Computed values

Task: estimate the PBEsol result for NiFe (C2/m).
Answer: a-axis lattice constant 9.193 Å, cell length b 2.466 Å, c lattice constant 4.312 Å, density 8.807 g/cm^3, mean NN distance 2.463 Å and lattice parameter β (conventional cell) 117.9 deg
Measurements on NiFe (tetrataenite, P4/mmm) find a density of 8.275 g/cm³ (calculated from cell).

Q: What does PBEsol give for rock salt SnTe?
A: The a-axis lattice constant is 6.288 Å, the density is 6.579 g/cm^3 and the mean NN distance is 3.144 Å.
In the lab, it shows a = 6.313 Å (fcc, 298 K) and a density of 6.48 g/cm³.

Q: What does PBEsol give for rhombohedral ScAlO3 (R3m) (uniaxial strain ∥ [11-20]: -1%)?
A: The a-axis lattice constant is 3.206 Å, the c lattice constant is 17.52 Å, the density is 3.857 g/cm^3, the mean NN distance is 1.908 Å, the shortest Al nearest-neighbour distance is 1.845 Å and the d_max from Al to its first coordination shell is 1.906 Å.
Measurements on unstrained ScAlO3 (perovskite, Pnma) find a density of 4.28 g/cm³.

Q: What does PBEsol give for orthorhombic PdAuSn8 (C222)?
A: The a-axis lattice constant is 6.502 Å, the cell length b is 11.58 Å, the c lattice constant is 6.432 Å, the density is 8.594 g/cm^3, the mean NN distance is 2.796 Å and the shortest Sn nearest-neighbour distance is 2.788 Å.

Q: What does rev-vdW-DF2 give for trigonal WTaSe3Te (P3m1)?
A: The a-axis lattice constant is 3.434 Å, the c lattice constant is 13.19 Å, the density is 8.989 g/cm^3, the mean NN distance is 2.610 Å, the shortest Se nearest-neighbour distance is 2.560 Å and the d_max from Se to its first coordination shell is 2.604 Å.

Task: estimate the r²SCAN result for orthorhombic IrCu2Al3 (Cmmm) (+2.4% isotropic strain within the (001) plane).
Answer: a-axis lattice constant 4.300 Å, cell length b 12.86 Å, c lattice constant 2.903 Å, density 8.284 g/cm^3, mean NN distance 2.576 Å and shortest Al nearest-neighbour distance 2.569 Å

Task: estimate the PBE result for alpha′-Ag3In (Pm-3m) (+0.8% biaxial strain in the (111) plane).
Answer: a-axis lattice constant 4.243 Å, density 9.535 g/cm^3, mean NN distance 2.981 Å, shortest Ag nearest-neighbour distance 2.981 Å, d_max from Ag to its first coordination shell 3.019 Å and out-of-plane strain normal to (111) -1.157 %
In experiments on unstrained Ag3In (Pm-3m), a = 4.144 Å (diffraction).

Q: What does PBE give for rhombohedral MnFeC2O6 (R-3)?
A: The a-axis lattice constant is 4.772 Å, the c lattice constant is 15.62 Å, the density is 3.734 g/cm^3 and the mean NN distance is 1.474 Å.

Task: estimate the PBE result for an atomically thin sheet of MoTe2 (in-plane uniaxial ε = +2%, ⊥ shortest lattice translation).
Answer: a-axis lattice constant 3.441 Å, cell length b 6.488 Å, mean NN distance 2.754 Å, thickness excluding van der Waals radii 4.141 Å, shortest Mo nearest-neighbour distance 2.712 Å and d_max from Mo to its first coordination shell 2.924 Å

Task: estimate the PBE result for Ni3Cu5In4 (P63/mmc).
Answer: a-axis lattice constant 5.049 Å and c lattice constant 16.08 Å

Q: What does r²SCAN give for monoclinic LiNiP2O7 (C2) (+0.8% isotropic strain within the (100) plane)?
A: The a-axis lattice constant is 6.545 Å, the cell length b is 7.960 Å, the c lattice constant is 4.474 Å, the density is 3.567 g/cm^3, the mean NN distance is 1.602 Å and the shortest Ni nearest-neighbour distance is 1.890 Å.

Q: What does PBE+U give for trigonal NaMgCrF6 (P321)?
A: The a-axis lattice constant is 8.951 Å and the c lattice constant is 4.780 Å.